Computed values

| compound | space group | case | functional | remark | result | observed |
|---|---|---|---|---|---|---|
| bcc gold | - | (110) face, film 9.2 angstroms in thickness | PET-OMat-S (machine-learned potential) | - | specific surface energy 0.8 J/m^2 | Au (fcc, Fm-3m): mean surface energy = 1.4 J/m² (solid surface tension) |
| In3Ga2P3As2 | Imm2 | (100) face, film 6.2 angstroms in thickness | PET-OMAD-S (machine-learned potential) | - | specific surface energy 0.7 J/m^2 | - |
| Sb2SSeTe | R3m | 2D sheet, 2 ML | PBE+D3(BJ) | doubtful | IP 5.0 eV | - |
| MgCd2C3N6 | C2/m | (010) face, film 10.3 angstroms in thickness | DFT (r2SCAN) | - | electron affinity χ 2.5 eV | - |
| SnSiO4 | P-421m | neutral O vacancy (4-fold site), 24-atom cell, from the pure elements | DFT-PBEsol | - | formation energy 4.0 eV | - |
| GeSnO4 | C2 | - | SevenNet-0 (machine-learned potential) | - | highest Gamma-point phonon wavenumber of the calculated cell 883.6 1/cm | - |
| rock-salt tantalum carbide | Fm-3m | - | LAK | - | V/N 11 A^3/atom | volume = 11.04 Å³/atom (diffraction) |
| CsK3Na4Se4 | P-43m | - | DFT (r2SCAN) | - | ⟨ε∞⟩ 3.398 | - |
| normal spinel magnesium orthotitanate | - | neutral Mg-on-Ti antisite defect, supercell of 28 atoms | DFT-PBE | - | average outward breathing displacement of the defect's nearest neighbours 0.147 Å; largest displacement of a host atom 0.147 Å | - |
| Heusler LuCu2In | - | - | PBE+D3(BJ) | - | density of states within about 0.2 eV of the Fermi energy 0.344 states/eV per atom; mean carrier speed at the Fermi energy 7.113 10⁵ m/s | - |
| SnSi4C5 | R3m | - | HSE06@PBE | - | calculated largest Eg near the Fermi energy 1.901 eV; calculated E_gap (HOMO-LUMO) 1.901 eV | - |
| Mg4GeSiO8 | P3m1 | neutral Ge interstitial, 28-atom cell, from the pure elements | DFT (LDA) | doubtful: it includes the strain energy of another functional's geometry | formation energy 3.8 eV | - |
| Li5TiNAs2 | P4/mmm | - | DFT-PBEsol | - | lattice parameter a 5.496 Å; lattice parameter c 3.987 Å | - |
| HfMoS3Te | P3m1 | neutral S vacancy (site 3 of 3), 24-atom cell | DFT-PBE | doubtful: the average over energy may be far from the value at the Fermi level itself, and can even change the other way | density of states within about 0.4 eV of the Fermi energy 0.347 states/eV per atom | - |
| TiSiO4 (titanium orthosilicate) | Cmmm | - | vdW-DF-cx | - | V/N 9 A^3/atom | - |
| InGaSe2 | P-3m1 | 2D sheet, 4 ML | r²SCAN+D3(BJ) | - | IP 5.3 eV | - |
| Mo4Se4TeS3 | Cm | neutral S vacancy (site 3 of 3), 24-atom cell, from the pure elements | DFT (LDA) | doubtful: it includes the strain energy of another functional's geometry | formation energy 3.9 eV | - |
| In4SbAs3 | P-43m | - | optB88-vdW | - | V/N 32 A^3/atom | - |
| Zr2CN | R-3m | - | PET-MAD-S 1.6 (machine-learned potential) | - | formation enthalpy -1.6 eV/atom | - |
| O3-sodium chromite | R-3m | neutral Cr vacancy defect, supercell of 28 atoms | DFT (r2SCAN) | not the ground state | net spin magnetic moment per cell 15 μ_B; maximum site-projected spin moment 2.557 μ_B | - |
| Mg2Zn3CdO6 | Cm | - | DFT (r2SCAN) | - | ρ_calc 4.997 g/cm³; average nearest-neighbor distance 1.982 Å; lattice parameter a 12.07 Å; lattice parameter b 3.301 Å; lattice parameter c 7.794 Å; lattice angle β of the conventional cell 104.1 degrees | - |
| Bi2Sb2Se3Te3 | Cm | 2D sheet, 2 ML | RPBE+D3 | doubtful | electron affinity χ 4.8 eV | - |
| InGaAlP3 | P3m1 | Hg substituting for In, 1 in 4 | PW91 | doubtful | net spin magnetic moment per cell 0.091 μ_B; maximum site-projected spin moment 0.010 μ_B | - |
| rock-salt yttrium bismuthide | Fm-3m | (001) face, film 6.3 angstroms in thickness | revPBE | doubtful: it includes the strain energy of another functional's geometry | specific surface energy 0.4 J/m^2 | - |
| NiAg3Cu4 | Cm | - | PW91 | - | density of states within about 0.4 eV of the Fermi energy 0.451 states/eV per atom | - |
| SnGeSi2O8 | P1 | - | BLYP | - | formation enthalpy -2.0 eV/atom | - |
| CrAlO2Cl2 | Pmm2 | - | r²SCAN+rVV10 | - | maximum site-projected spin moment 2.898 μ_B | - |
| GaIn3N4 | Cm | - | PET-MAD-S 1.6+D3(BJ) (machine-learned potential) | - | V/N 14 A^3/atom | - |
| MnP-type PdGe | Pnma | (100) surface, 8.6 Å film | DFT-PBEsol | - | E_vac − EF 4.7 eV | - |
| AgHF2 (silver bifluoride) | R-3m | - | PET-MAD-S 1.6 (machine-learned potential) | - | formation enthalpy -1.4 eV/atom | - |
| TiNiSi2 | - | thin film exposing the (100) face, slab thickness of about 8 Å, indexed in the ordered cell, Ti atoms nearest the surface replaced with Hf | DFT (LDA) | - | E_vac − EF 4.1 eV | - |
| Pt3ZnS4O2 | Amm2 | - | SevenNet-0 (machine-learned potential) | - | highest Gamma-point phonon wavenumber of the calculated cell 495.0 1/cm; formation energy referenced to the Cmmm phases of Pt3ZnO6 and Pt3ZnS6 93.54 meV/atom | - |